First-principles data

Within r²SCAN, PrPtGeSi2 (Imm2) is found to have a crystal density of 8.24 g cm⁻³, an E_hull (compound itself excluded from the hull) of 86 meV atom⁻¹ and a D(E_F) of 0.26 per eV per atom.

Within r²SCAN, Si: silicon with 1 As and 1 B added, and 1 Si removed, in charge state +1, structure 87adea is found to have an E − E_start of -0.64 eV.

Within r2SCAN+rVV10, As2IrPt2Y5 (Cmcm, no. 63) (ISPIN = 1) is found to have a volume of 23 A^3/atom.

As measured, IrTe2 (P-3m1) has a density of 10.3 g/cm³ (X-ray density). Within r²SCAN, IrTe2 (P-1) is found to have a crystal density of 9.75 g cm⁻³, an E_hull (compound itself excluded from the hull) of 35 meV atom⁻¹, a crystal binding energy relative to isolated atoms of 4.20 eV/atom and a D(E_F) of 0.24 per eV per atom.

Measurements on BaMg2Sb2 (P-3m1) find a volume of 31.92 Å³/atom (diffraction). Within r2SCAN+rVV10, BaMg2Sb2 (P-3m1, no. 164) is found to have a volume of 32 A^3/atom.

Cl6CuRhTl2 (I4/m, no. 87) was studied in r2SCAN+rVV10, where its calculated band gap equals 0.6 eV.

BP grown in a hydrogen ambient (10^−3 bar, 1100 °C, anion share 1) with Si at a doping level of 10^16.3 cm⁻³ and given a post-growth anneal at 1100 °C was studied in VASP (PBEsol with hybrid band edges) (remark: an upper limit), where its log10 of the p-type carrier density in 1/cm³ equals 0.0000.

Within r²SCAN, B2La3Ni7 (R-3m, no. 166) is found to have a volume of 14 A^3/atom.